Q: What does r²SCAN give for hexagonal ScPt2Al in P63/mmc?
A: The width of the energy window where the principal components of Re ε differ in sign is 0.00 eV, the C* (CIE L*C*h) is 7, the L* is 73, the red–green coordinate a* is 7, the colour coordinate b* is 1 and the smallest principal plasma frequency ħω_p is 3.85 eV.

Task: estimate the r2SCAN+rVV10 result for orthorhombic BaHfSe3 in Pnma (remark: without LO-TO splitting).
Answer: top zone-centre optical mode 256 cm⁻¹

Task: estimate the r2SCAN+rVV10, from the optical spectrum result for monoclinic Ti2O3F in C2/m.
Answer: ωp,intra 2.13 eV

Task: estimate the r²SCAN result for hexagonal Tl3AsO4 in P63.
Answer: ρ 7.26 g/cm^3, E_hull (compound itself excluded from the hull) -91 meV atom⁻¹ and cohesive energy per atom 3.75 eV/atom

Q: What does r2SCAN, for the best-conducting or the mean polarisation give for KPt2B2 in Cmcm?
A: The interband onset energy (interband ε₂ = 1, best-conducting or average polarisation) is 2.68 eV and the lowest plasmon excitation energy (polarization-averaged or polarized along the best-conducting direction) is 1.44 eV.

Task: estimate the r2SCAN+rVV10, from the Fermi surface result for tetragonal In10Pb3Te3 in P4/mmm.
Answer: direction-averaged plasma frequency 5.25 eV

Q: What does r²SCAN give for LaIn3 in Pm-3m?
A: The ρ is 7.41 g/cm^3, the cohesive energy per atom is 3.37 eV/atom and the DOS at EF is 0.576 per eV per atom.

Q: What does r2SCAN+rVV10 with independent particles and r2SCAN+rVV10's gap give for rhombohedral InGaAl2Sb4 in R3m?
A: The ion-clamped dielectric constant within the independent-particle approximation (IPA) is 12.73 and the spread in the absorption edge across light polarizations is 0.15 eV.

Task: estimate the r²SCAN result for rhombohedral K2ZrAs2O6 in R-3m.
Answer: theoretical band-gap energy 3.33 eV

Q: What does r2SCAN+rVV10 give for orthorhombic Li3AgTe4 in Pnma?
A: The ρ is 5.10 g/cm^3, the E_hull (compound itself excluded from the hull) is 43 meV atom⁻¹ and the cohesive energy per atom is 2.89 eV/atom.

Q: What does r²SCAN give for monoclinic Li2Zr5S8 in C2/m?
A: The ρ is 4.27 g/cm^3, the E_hull (compound itself excluded from the hull) is 49 meV atom⁻¹, the cohesive energy per atom is 5.45 eV/atom and the DOS at EF is 0.43 per eV per atom.

Q: What does r²SCAN give for L21 Co2MnSn?
A: The net magnetization is 1.30 μB/atom.
Experiment gives it a net moment of 1.26 μB/atom (at 5 K, by SQUID magnetometry, on a polycrystal).